First-principles data

r2SCAN+rVV10 predicts that defect chalcopyrite cadmium indium telluride has a volume per atom of 35.3 Å³/atom. Measurements on it find a volume of 34.10 Å³/atom (diffraction).